Calculated properties

crystal; symmetry; case; theory; remark; result; experimental value
Mo2S3Te; P3m1; -4.5% biaxial strain in the (0001) plane; GLLB-SC; -; me* 0.50 m_0; -
cubic RuSrO₃; Pm-3m; -; DFT (PBE); doubtful; magnetization M 0.30 μB/atom; RuSrO3 (perovskite): saturation moment per atom 0.32 μB (approximate, ground state)
wurtzite ZnSe; P6₃mc; -; GW (G0W0@PBE); -; calculated VBM–CBM gap 2.15 eV; band gap 2.8 eV (wurtzite, 0 K, direct)
Ni₃FeSi₂O₈; Pmc2₁; -; PBE+U; -; "unit-cell edge length a 6.045 angstrom; lattice constant b 4.778 angstrom; unit-cell parameter c 10.36 angstrom"; -
NiPtCoCu; Pmmm; -0.75% (100) biaxial strain; DFT (PBE); doubtful: it includes the strain energy of another functional's geometry; energy relative to the unstrained structure 9.481 meV/atom; -
body-centered cubic Al; -; -; PET-OMat-S (machine-learned potential); doubtful: the cell is unstable against strain in DFT; "single-crystal elastic constant C11 18.95 GPa; single-crystal elastic constant C12 89.48 GPa; single-crystal elastic constant C44 24.44 GPa"; -
Sn₂CdMgO₄; Amm2; -; MACE-MPA-0 (machine-learned potential); "doubtful: it relaxed to a cell whose proportions differ from the given one's by over 8%; without LO-TO splitting"; highest optical phonon frequency at Γ 489 cm⁻¹; -
H₂CoO₂; C2/m; -; optB86b-vdW+U; -; maximum local spin moment 2.733 μ_B; -
Li₈O₃S; P-42m; -; DFT (PBEsol); -; lowest optical phonon frequency at Γ (imaginary shown as negative) -168.0 cm⁻¹; -
lithium niobite (NbLiO₂); -; at a pressure of 4.5 GPa; mBJ; -; calculated VBM–CBM gap 1.91 eV; -
Zr2GeSiO8; I-4; -3.6% uniaxial strain along [001], other dimensions held; DFT (PBE); doubtful; direction-averaged hole mass mh (harmonic mean) 2.618 m_0; -
Fe₃Si; Fm-3m; -; DFT (PBE); -; mean atomic volume 11.1 Å³ per atom; volume 11.24 Å³/atom (diffraction)